Compound  Symmetry  Case  Functional  Theoretical band gap Eg [eV]  experimental value
BiTaO4  P-1  -  DD-PBE0  4.31  band gap = 3.06 eV (powder, UV-vis diffuse reflectance)
Si3 Sn1  R-3m, rhombohedral  (0001) plane strained biaxially by +1.5%  r2SCAN  0.38  -
AuAlS2  C2/c  -0.75% biaxial strain in the (001) plane  TASK  1.85  -
S1 Se1 Zn2  R3m, rhombohedral  -  r²SCANh+SOC  2.55  -
Sc3In2GaN6  P3m1  +1.12% shear strain between [1-100] and [0001]  HSE06  2.29  -
Al2 As3 Ga3 N2  I-4m2, tetragonal  at the lattice parameters of Ga3Al2N2P3  mBEEF  0.00  -
O4 Si1 Ti1  Pmc21, orthorhombic  -  PBEsol  2.04  -
BeHg2Te3  P3m1  -  HISS+SOC  0.64  -
Al1 Co1 Cu1 Ta1  F-43m, cubic  -  B3PW91  0.84  -
Ba1 Pb4 Sr1 Te6  C2/m, monoclinic  -  HSE06  1.80  -
Ba2TeH2  P-3m1  at 8 GPa  HSE06  2.10  -
Cu1 K1 Mg1 S2  P2/c, monoclinic  under +3% shear between [001] and [010]  HSE06  3.66  -
6H-SiC  P63mc, hexagonal  -  MN12-L  2.54  band gap = 2.86 eV (α (mainly 6H), 298 K)
Ca1 Ni1 P2 Pd1  I-4m2, tetragonal  under uniaxial strain of +3.6% in the [001] direction  r2SCAN  0.00  -
Ga1 Si1 Sr2  Amm2, orthorhombic  -  HSE06  0.00  -
Hf1 Ni6 Ti1  P-6m2, hexagonal  -  HSE06  0.00  -